crystal  space group  case  functional  remark  result  measured
ordered AgCl0.5Br0.5  R-3m  -  GGA-PBEsol  -  lattice constant a 3.944 Å; cell parameter along the c axis 19.14 Å; mass density 6.397 g/cc; average nearest-neighbor distance 2.762 Å; shortest nearest-neighbor distance 2.742 Å  -
BiPb  -  (001)-oriented film, approx. thickness 13 Å, Cd instead of the outermost Pb  GGA-PBE  doubtful  density of states within about 0.2 eV of the Fermi energy 0.649 states/eV per atom  -
ordered Bi2Se0.5Te2.5  -  neutral missing Bi atom (v_Bi) (next to 2 Se and 4 Te) in a sheet, 20-atom host supercell, chemical potentials taken from the elemental phases  GGA-PBEsol  doubtful: the cell, or its vacuum, may be too small for this result  E_f 2.14 eV  -
ordered ZnS0.5Se0.5  P-4m2  -  GGA-PBE  -  lattice constant a 3.950 Å; cell parameter along the c axis 5.587 Å  -
D019 YAl3  P63/mmc  -  r2SCAN meta-GGA  -  ΔH_f -0.48 eV/atom  formation enthalpy -186 kJ/mol (give or take 0.019, at 298 K, by high-temperature Calvet calorimetry)
Hf3ZrSi4Se4  I4mm  -  GGA-PBE  doubtful: it includes the strain energy of another functional's geometry  ΔH_f -1.05 eV/atom  -
Si4TaTi  P2/c  -  GGA-PBEsol  -  ΔH_f -0.62 eV/atom  -
AsTl(110) surface  F-43m  slab thickness = 6.7 Å  GGA-PBE  -  average nearest-neighbor distance 2.732 Å; vertical distance between the film's topmost and bottommost nuclei 4.967 Å; shortest nearest-neighbor distance 2.715 Å  -
AgCo3  Pmmn  -  EAM (force field)  -  cell volume per atom 12.8 Å³ per atom  -
iron monoboride  -  (001)-oriented film, approx. thickness 7 Å, P instead of the outermost B  GGA-PBE  -  density of states within about 0.2 eV of the Fermi energy 0.688 states/eV per atom; spin polarization near the Fermi level -33.31 %; maximum spin magnetic moment on a single atom 1.533 Bohr magnetons  -
CdI4Pb  R-3m  In substitutional on Pb (In_Pb), on 1 of 4 sublattice sites  PBE+D3(BJ)  -  energy of substitution 0.78 eV  -
MgO12Si4Zn3  C2  -  GGA-PBEsol  -  average distance d_avg from Mg to the 6 nearest atoms 2.112 Å; average distance d_avg from Zn to the 6 nearest atoms 2.239 Å  -
BiSb3Se2Te4  Cm  ultrathin sheet, 1 ML  PBE+D3(BJ)  -  cleavage energy 0.44 J/m^2  -
ordered GeSe0.75Te0.25  Cmc21  -  rev-vdW-DF2  -  electron band mass 0.21 m_e  -
SSeW  P-3m1  ultrathin sheet, 2-layer stack  DFT-LDA  -  electron affinity 3.39 eV  -
ordered Al0.75In0.25  I4/mmm  -  PET-MAD-S 1.6 (machine-learned potential)  -  Hill-averaged shear modulus G_H 13.44 GPa; modulus of elasticity (Hill average) 38.07 GPa; elastic constant C11 84.59 GPa; elastic constant C12 73.46 GPa; elastic constant C13 69.41 GPa; elastic constant C33 91.62 GPa  -
VPd3Ni2Si2Ge  Pm  -  SevenNet-l3i5 (machine-learned potential)  -  B_0 179 GPa  -
2H-SiC  P63mc  neutral Li interstitial, 36-atom cell, Si-rich  PET-OMat-S (machine-learned potential)  -  E_f 1.56 eV  -
ordered In0.5Ga0.5P(11-20) surface  P3m1  slab thickness = 8.1 Å  GGA-PBE  -  electron affinity 3.77 eV  -
ordered PtGe0.25Si0.75  Pm  neutral missing Pt atom (v_Pt) (site 1 of 4), 32-atom simulation cell  r2SCAN meta-GGA  -  density of states within about 0.4 eV of the Fermi energy 0.252 states/eV per atom  -
FeCoPd  I4mm  (100) surface, 4.2 Å film  AM05  doubtful: it includes the strain energy of another functional's geometry  surface energy per unit area 2.37 J/m^2  -
zinc-blende InAs  F-43m  (110) surface, 10.9 Å film  r2SCAN meta-GGA  doubtful: it includes the strain energy of another functional's geometry  surface energy per unit area 0.57 J/m^2  surface energy 0.43 J/m² (single crystal, (110) face, indentation)
CsICl2  R-3m  (11-20) surface, 9.0 Å film  GGA-PBEsol  -  calculated lowest direct bandgap 2.206 eV  -
bismuth selenide iodide  Pnma  neutral Se self-interstitial (Se_i), 24-atom host supercell, chemical potentials taken from the elemental phases  DFT-LDA  doubtful: it includes the strain energy of another functional's geometry  E_f 1.06 eV  -